First-principles data

GaCaSiH (P3m1) by DFT (PBEsol) → unit cell dimension a 4.053 Å, c-axis lattice parameter 4.615 Å, volumetric mass density 3.513 g cm⁻³, d_min(Ca–first shell) 2.358 Å, maximum first-shell Ca–neighbour separation r_max 2.358 Å; vs measured: a = 4.091, c = 4.763 Å (diffraction)
HgF₂ (Fm-3m), at 6 GPa by r2SCAN meta-GGA → unit cell dimension a 5.471 Å, volumetric mass density 9.678 g cm⁻³, ⟨dNN⟩ 2.369 Å, d_min(Hg–first shell) 2.369 Å, maximum first-shell Hg–neighbour separation r_max 2.369 Å, volume change -4.877 %; vs measured: HgF2 (fluorite type, Fm-3m) at ambient pressure: a = 5.54 Å
rock salt BaSe, -2% uniaxial strain along [111] by DFT (PBEsol) → unit cell dimension a 6.551 Å, volumetric mass density 5.112 g cm⁻³, ⟨dNN⟩ 3.276 Å, d_min(Ba–first shell) 3.276 Å, maximum first-shell Ba–neighbour separation r_max 3.276 Å, average lateral strain 0.670 %; vs measured: unstrained BaSe (cubic, Fm-3m): density = 5.02 g/cm³ (298 K); unstrained BaSe (rock salt, Fm-3m): a = 6.59 Å
rock salt NaBr, at 1.5 GPa by DFT (PBEsol) → unit cell dimension a 5.800 Å, volumetric mass density 3.502 g cm⁻³, ⟨dNN⟩ 2.900 Å, d_min(Br–first shell) 2.900 Å, maximum first-shell Br–neighbour separation r_max 2.900 Å, volume change -5.728 %; vs measured: NaBr (rock salt, Fm-3m) at ambient pressure: a = 5.973 Å, density = 3.202 g/cm³ (300 K, X-ray density)
ZnLa (Pm-3m) by DFT (PBEsol) → unit cell dimension a 3.688 Å, volumetric mass density 6.763 g cm⁻³, ⟨dNN⟩ 3.194 Å; vs measured: a = 3.75 Å (B2 (CsCl type))
Al₃Ir (P6₃/mmc), -3% biaxial strain in the (0001) plane by r2SCAN meta-GGA → unit cell dimension a 4.142 Å, c-axis lattice parameter 7.818 Å, volumetric mass density 7.811 g cm⁻³, ⟨dNN⟩ 2.485 Å, d_min(Al–first shell) 2.391 Å, maximum first-shell Al–neighbour separation r_max 2.736 Å; vs measured: unstrained Al3Ir (Na3As type, P63/mmc): c = 7.756 Å
Zn₂BeS₃ (P3m1) by DFT (PBEsol) → unit cell dimension a 3.670 Å, c-axis lattice parameter 9.028 Å, volumetric mass density 3.721 g cm⁻³, ⟨dNN⟩ 2.205 Å, d_min(Zn–first shell) 2.285 Å, maximum first-shell Zn–neighbour separation r_max 2.313 Å
Ta₂Si (I4/mcm) by DFT (PBEsol) → unit cell dimension a 6.141 Å, c-axis lattice parameter 5.038 Å, volumetric mass density 13.63 g cm⁻³, ⟨dNN⟩ 2.587 Å; vs measured: a = 6.142, c = 5.029 Å (C16), density = 13.5 g/cm³ (C16)
ZnBeSe₂ (R3m), +0.5% biaxial strain in the (0001) plane by DFT (PBEsol) → unit cell dimension a 3.829 Å, c-axis lattice parameter 18.70 Å, volumetric mass density 4.875 g cm⁻³, ⟨dNN⟩ 2.282 Å, d_min(Zn–first shell) 2.398 Å, maximum first-shell Zn–neighbour separation r_max 2.429 Å
PbTiO3 (P4mm) by DFT (PBEsol) → unit cell dimension a 3.872 Å, c-axis lattice parameter 4.179 Å, volumetric mass density 8.034 g cm⁻³, ⟨dNN⟩ 1.998 Å, d_min(Pb–first shell) 2.516 Å, maximum first-shell Pb–neighbour separation r_max 2.777 Å; vs measured: a = 3.896, c = 4.144 Å (tetragonal perovskite, 298 K), density = 8.014 g/cm³ (perovskite, from unit-cell volume)
2H-SiC (P63mc), +3% biaxial strain in the (0001) plane by DFT (PBEsol) → unit cell dimension a 3.168 Å, c-axis lattice parameter 5.019 Å, volumetric mass density 3.052 g cm⁻³, ⟨dNN⟩ 1.904 Å, d_min(Si–first shell) 1.904 Å, maximum first-shell Si–neighbour separation r_max 1.927 Å; vs measured: unstrained SiC (2H (wurtzite), P63mc): a = 3.08, c = 5.05 Å; unstrained SiC (α (2H), P63mc): density = 3.18 g/cm³ (single crystal, whiskers)
hexagonal CdS, at 1.5 GPa by DFT (PBEsol) → unit cell dimension a 4.098 Å, c-axis lattice parameter 6.671 Å, volumetric mass density 4.946 g cm⁻³, ⟨dNN⟩ 2.506 Å, d_min(S–first shell) 2.506 Å, maximum first-shell S–neighbour separation r_max 2.511 Å; vs measured: CdS (P63mc) at ambient pressure: a = 5.83 Å; CdS (greenockite, P63mc) at ambient pressure: density = 4.8261 g/cm³ (X-ray)